Simulation summary

Sn4SSe3 [Pm]
functional: LDA
theoretical Eg: 0.60 eV
measured: Sn4SSe3 (alloy, Pnma): band gap 0.99 eV (77 K)

SrFeCoP2 [I-4m2]
functional: HSE06
ΔHf: -0.53 eV/atom

CrIrCo [P2_1/m, No. 11]
functional: MACE-MPA-0 (machine-learned potential)
B0: 248 GPa

IrIn2Sn2 [P4/nbm], 2 + 2 superlattice
functional: PET-MAD-S 1.6 (machine-learned potential)
ΔHf: -0.17 eV/atom

AlGaSnBi2 [P4/mmm, No. 123], 2/2 superlattice
functional: PBEsol
reflectivity R(λ = 589 nm): 81.98 %
refractive index n (λ = 589 nm): 1.847
extinction coefficient k at 589 nm: 5.737
refractive index n (λ = 193 nm): 0.344
extinction coefficient k at 193 nm: 2.025

Pd3Al [Pm-3m, No. 221]
functional: r2SCAN
D_calc: 9.905 g/cm3
mean nearest-neighbour (NN) spacing: 2.738 angstrom
length of lattice vector a: 3.872 angstrom
avg. distance from Al to its 12 NNs: 2.738 angstrom

Pt2Al3 [P-3m1, No. 164]
functional: OFR2
theoretical Eg: 0.00 eV

TaNbIr6 [P-3m1, No. 164], 2/2 superlattice
functional: LAK
theoretical Eg: 0.00 eV

PdCu3 [I4/mmm, No. 139]
functional: r2SCAN
DOS near EF (about ±0.4 eV): 0.310 states/eV per atom

Mg2TiVIr2Zn2 [Pmn2_1, No. 31], 2/2 superlattice
functional: PBEsol
DOS near EF (about ±0.4 eV): 0.609 states/eV per atom

CsBaSb [P6_3/mmc, No. 194]
functional: PET-OMAD-S+D3(BJ) (machine-learned potential)
c44: 22.55 GPa
largest normal-mode wavenumber at the simulation cell's Brillouin-zone center: 110.4 cm⁻¹
VRH Poisson's ratio: 0.167
speed of sound (longitudinal, polycrystalline): 2.998 km s⁻¹
polycrystalline transverse sound velocity: 1.897 km s⁻¹
Debye characteristic temperature from elastic data: 185.0 K

Sc3BiSe2 [Immm, No. 71]
functional: r2SCAN
mean atomic volume: 22.7 Å3/atom

W2C3 [Cmcm, No. 63]
functional: HSE06
DOS near EF (about ±0.4 eV): 0.249 states/eV per atom

Ga4Se4TeS [Imm2], 1 + 1 superlattice
functional: HSE06
theoretical Eg: 2.64 eV

HfTiS4 [P-3m1, No. 164], 1/1 superlattice
functional: HSE06+D3
me*: 0.75 m_0

Co2Cu3Pd3 [Pmmn, No. 59], 2/2 superlattice
functional: HSE06
theoretical Eg: 0.00 eV

AgCu3Au3In [P-6m2, No. 187], 3/3 superlattice
functional: r2SCAN
ΔHf: -0.02 eV/atom

V2Pd [P4/nmm, No. 129]
functional: r2SCAN
mean atomic volume: 13.9 Å3/atom

Zr2PtCo3Si2Ge2 [Pm, No. 6], 2/2 superlattice
functional: r2SCAN
avg. distance from Si to its 4 NNs: 2.287 angstrom
avg. distance from Ge to its 4 NNs: 2.331 angstrom

Co8FeAg [P2/m], 1 + 1 superlattice
functional: PBEsol
D_calc: 9.440 g/cm3
mean nearest-neighbour (NN) spacing: 2.433 angstrom
length of lattice vector a: 4.370 angstrom
b: 2.514 angstrom
lattice parameter c: 10.28 angstrom
angle between the a and c axes of the conventional cell: 98.28 degrees

Mg4Ru2CuAg [P4/mmm, No. 123], 3/3 superlattice
functional: PBEsol
ΔHf: 0.01 eV/atom

LaYAl2O6 [P4/mmm], 1 + 1 superlattice
functional: DSH
remark: doubtful: the result may have an error that comes from the set-up or the analysis
photon energy at which the absorption coefficient reaches 10 μm⁻¹: 7.044 eV
refractive index n (λ = 193 nm): 2.365
extinction coefficient k at 193 nm: 0.004

Sr2AlInBi4 [Pmma, No. 51], 2/2 superlattice
functional: r2SCAN
remark: doubtful: the k-mesh, or the interpolation on it, may be too coarse
DOS near EF (about ±0.4 eV): 0.428 states/eV per atom

orthorhombic lanthanum tantalate
functional: r2SCAN
mean atomic volume: 13.7 Å3/atom
measured: volume 13.61 Å³/atom (diffraction)

Rb2AgAuC4 [Pmmm, No. 47], 1/1 superlattice
functional: AK13
remark: doubtful
hole eff. mass (directional harmonic avg.): 0.873 m_0

ScInSe2 [R3m, No. 160]
functional: PET-OMat-S (machine-learned potential)
mean atomic volume: 25.9 Å3/atom

GeScBiS2Te2 [Imm2, No. 44], 3/3 superlattice
functional: r2SCAN
D_calc: 5.462 g/cm3
mean nearest-neighbour (NN) spacing: 2.612 angstrom
length of lattice vector a: 5.607 angstrom
b: 5.991 angstrom
lattice parameter c: 35.08 angstrom
avg. distance from Sc to its 6 NNs: 2.844 angstrom

Nb2MoRu4Ag [P4/mmm]
functional: BLYP
remark: doubtful: it includes the strain energy of another functional's geometry
ΔHf: 0.03 eV/atom

LiTlBr2Cl2 [Cm, No. 8], 1/1 superlattice
functional: LDA
ΔHf: -1.25 eV/atom

Mn4BC [Pbcm, No. 57], 2/2 superlattice
functional: PET-OMat-S (machine-learned potential)
ΔHf: -0.17 eV/atom

ZnSnTe2 [P-3m1, No. 164], 3/3 superlattice
functional: PBEsol
mean atomic volume: 26.6 Å3/atom

Zr3Ta3AlIr [R3, No. 146], 1/1 superlattice
functional: HSE06
theoretical Eg: 0.00 eV